First-principles data

formula & symmetry & system & theory & remark & formation enthalpy [eV per atom] & lab value \\
\hline
FeRu3 & P6_3/mmc & - & RPBE & doubtful: it includes the strain energy of another functional's geometry & 0.12 & - \\
Na2TaNbO6 & R3 & - & DFT (PBE) & doubtful: it includes the strain energy of another functional's geometry & -2.57 & - \\
WV3O8 & Pmm2 & - & DFT (r2SCAN) & - & -2.43 & - \\
Hf2TiSnS8 & Pm & sheet, 1 layer & DFT-LDA & doubtful: it includes the strain energy of another functional's geometry & -1.25 & - \\
Bi3Se4 & R-3m & - & r2SCAN+D4 & - & -0.35 & formation enthalpy -204.5 kJ/mol (powder, 298 K, EMF of concentration cells) \\
wurtzite ZnTe & P63mc & - & BLYP & doubtful: it includes the strain energy of another functional's geometry & -0.43 & ZnTe (zincblende, F-43m): formation enthalpy -120.5 kJ/mol (298 K) \\
Ge2SnSiO8 & P1 & - & DFT (PBE) & - & -1.68 & - \\
TaSnSe4 & P2/m & sheet, 1 layer & optB86b-vdW & doubtful: it includes the strain energy of another functional's geometry & -0.45 & - \\